Computed values

Calculations on a sheet of SbGaSe2Te with PBE+D3(BJ) yield a ΔEf of -0.21 eV atom⁻¹.
With r²SCAN, we obtain for In2AlGaSb4 in Pm (2 + 2 superlattice) a theoretical density of 5.251 g/cm3, an average nearest-neighbor distance of 2.709 Å, a lattice parameter a of 9.010 Å, a cell parameter along the b axis of 4.499 Å, a c-axis lattice parameter of 12.69 Å and a lattice angle β of the conventional cell of 90.11 deg.
With MACE-MPA-0 (machine-learned potential), we obtain for W6ReMo in P-4m2 (1 + 1 superlattice) a mean atomic volume of 16.1 Å³ per atom.
Experiment gives GeS0.25Se0.75 (alloy, Pnma) a band gap of 1.27 eV (nanostructure, diffuse reflectance). With HSE06, we obtain for Ge4SSe3 in Pm a theoretical band gap of 1.24 eV.
With GW (G0W0 from PBE), we obtain for TiSiN2O in Cc a theoretical band gap of 4.23 eV.
Calculations on SrMg2N2 in P-3m1 with PET-OMat-S (machine-learned potential) yield a mean atomic volume of 14.7 Å³ per atom.
Calculations on Sb2TaNbC4 in P3m1 (1 + 1 superlattice) with PBE+D3(BJ) yield a mean atomic volume of 17.6 Å³ per atom.
Calculations on Al2AsBi in P-4m2 with revPBE (remark: doubtful: the gap is so narrow that the bands may be inverted) yield a CBM effective mass of 0.04 m_0.
With PBE+D3(BJ), we obtain for a freestanding sheet of MoS2 (two layers, parallel, S over S) a lattice parameter a of 3.150 Å, an average nearest-neighbor distance of 2.401 Å, a geometric thickness (center to center of the outermost atoms) of 9.799 Å and a vertical separation of the two layer centers of 6.662 Å.
Calculations on SrMgF4 in P4/mmm with LDA yield a hole effective mass mh* harmonically averaged over directions of 2.025 m_0.
Calculations on a freestanding sheet of VPO3 (two layers, parallel, O over a deeper O) with LDA (remark: doubtful: the cells may be in different spin or electronic states, so their differences needn't come from the stated change) yield an EA of 4.84 eV.
With MACE-MPA-0 (machine-learned potential), we obtain for anti-ThCr2Si2-type La2BiO2 a ΔEf of -2.81 eV atom⁻¹.
With revTPSS, we obtain for AlInPBr in Pm (2 + 2 superlattice) (remark: doubtful: it includes the strain energy of another functional's geometry) a ΔEf of -0.22 eV atom⁻¹.
Calculations on LiTaS3 in R3c with PBEsol (remark: doubtful) yield a CBM effective mass of 0.26 m_0.
Calculations on KNaTaNbO6 in R3 (1 + 1 superlattice) with PBE yield a static dielectric constant κ of 78.8.
Calculations on Mn2Cd2AsPI2 in P3m1 (2 + 2 superlattice) with MACE-MPA-0 (machine-learned potential) yield a mean atomic volume of 25.8 Å³ per atom.
With revPBE, we obtain for Ru2Cu in P-3m1 a theoretical band gap of 0.00 eV.
With PBE, we obtain for CsLaHfZrO6 in Amm2 (2 + 2 superlattice) a CBM effective mass of 0.82 m_0.
With PBE, we obtain for CsRbBr2 in P4/mmm (2 + 2 superlattice) a CBM effective mass of 0.33 m_0.
With PBEsol, we obtain for TiSnO4 in P-42_1m (2 + 2 superlattice) a theoretical density of 5.649 g/cm3, an average nearest-neighbor distance of 1.967 Å, a lattice parameter a of 4.677 Å, a c-axis lattice parameter of 6.198 Å, a mean Ti–neighbor distance (6 nearest neighbors) of 1.967 Å and a mean Sn–neighbor distance (6 nearest neighbors) of 2.068 Å.
With LDA, we obtain for a freestanding sheet of ZrNBr (two layers, parallel, Br over Zr) an EA of 4.92 eV.
Calculations on CaLaBi in I4/mmm (1 + 1 superlattice) with PBEsol yield a D(E) averaged from about 0.4 eV below to about 0.4 eV above EF of 0.796 states/eV per atom.
Calculations on WMoS4 in P-6m2 with PBE+D3(BJ) yield a mean atomic volume of 17.3 Å³ per atom.
With BLYP, we obtain for Cr3Si-type Nb3Al a D(E) averaged from about 0.4 eV below to about 0.4 eV above EF of 1.282 states/eV per atom.